Compound  Space group  expt.  Method  Remark  Result
CeNa₂K₂S₄  C2/m  -  DFT-HSE06  -  computed least direct gap 2.43 eV; computed band gap with spin-orbit coupling 2.09 eV; computed least direct gap with spin-orbit coupling 2.30 eV
CsRbAs2P  Fmmm  -  DFT-HSE06  -  computed least direct gap 1.11 eV; computed band gap with spin-orbit coupling 1.04 eV
PuH₂Cl  R-3m  -  DFT-HSE06  -  computed least direct gap 3.31 eV
URb₂F₈  Imm2  -  DFT-HSE06  -  computed least direct gap 4.67 eV; computed band gap with spin-orbit coupling 4.07 eV; computed least direct gap with spin-orbit coupling 4.07 eV
VAcOSe₂  C2/m  -  DFT-HSE06  -  computed least direct gap 1.18 eV
C26H18N4  P-1  -  r2SCAN+rVV10  -  computed least direct gap 0.64 eV
C14H15BrN2O  P21  -  DFT-HSE06  -  computed least direct gap 5.05 eV; computed band gap with spin-orbit coupling 5.04 eV
ZnLiKH₄  P6₃  -  DFT-HSE06  -  computed least direct gap 5.67 eV; computed band gap with spin-orbit coupling 5.56 eV
FeAsSe  P21/c  band gap 0.6 eV (Arrhenius slope of resistivity), band gap 0.6 eV (arsenopyrite type, ceramic, thermal gap, from resistivity at 600-900 K, resistivity vs temperature)  GW (G₀W₀@r2SCAN)  -  computed least direct gap 0.77 eV; quasiparticle weight at valence top 0.66; quasiparticle weight at conduction bottom 0.67; computed band gap with spin-orbit coupling 0.70 eV; computed least direct gap with spin-orbit coupling 0.77 eV
In₂Te₂S  C2/m  -  DFT-HSE06  -  computed least direct gap 2.07 eV; computed band gap with spin-orbit coupling 1.78 eV; computed least direct gap with spin-orbit coupling 1.93 eV
UNiS₃  Pnma  -  DFT-HSE06  -  computed least direct gap 1.16 eV
PaK₅S₅  C2/m  -  DFT-HSE06  -  computed least direct gap 3.19 eV; computed band gap with spin-orbit coupling 2.95 eV; computed least direct gap with spin-orbit coupling 2.95 eV
Pb9As4S15  R3m  band gap 1.6 eV (gratonite), band gap 1.59 eV (gratonite, powder, diffuse reflectance spectroscopy)  r2SCAN+rVV10  -  computed least direct gap 1.87 eV; computed band gap with spin-orbit coupling 1.55 eV
K₂SiS₃  P-1  -  r2SCAN+rVV10  -  computed least direct gap 3.31 eV
TbNaCs₂Cl₆  Fm-3m  -  DFT-HSE06  4f levels left out  computed least direct gap 6.55 eV
BiLa₂NaO₆  P2₁/c  -  DFT-HSE06  -  computed least direct gap 4.12 eV; computed band gap with spin-orbit coupling 3.98 eV; computed least direct gap with spin-orbit coupling 4.14 eV
RuAsTe  P21/c  -  DFT-r2SCAN  -  computed least direct gap 0.72 eV; computed band gap with spin-orbit coupling 0.32 eV
Cs₂FeC₂O₆  C2/m  -  r2SCAN+U  -  computed least direct gap 3.23 eV
Li₂CaC₂O₆  R-3  -  DFT-HSE06  -  computed least direct gap 7.09 eV; computed band gap with spin-orbit coupling 6.51 eV
CdCa₅O₆  C2/m  -  DFT-r2SCAN  -  computed least direct gap 3.97 eV
OsNaRbCl₆  C2  -  DFT-HSE06  -  computed least direct gap 1.67 eV
TaYON₂  Pnma  TaYON2 (alloy, Pnma): band gap 2.1 eV (diffuse reflectance)  DFT-HSE06  -  computed least direct gap 2.10 eV; computed band gap with spin-orbit coupling 1.96 eV; computed least direct gap with spin-orbit coupling 1.96 eV
Ca2PbO4  Pbam  optical gap 2.94 eV (from a Tauc plot, at an unstated temperature, by diffuse reflectance, on a powder)  DFT-HSE06  -  computed least direct gap 3.02 eV; computed band gap with spin-orbit coupling 2.76 eV; computed least direct gap with spin-orbit coupling 3.03 eV
PuK₂As₂O₆  C2/m  -  DFT-HSE06  -  computed least direct gap 2.97 eV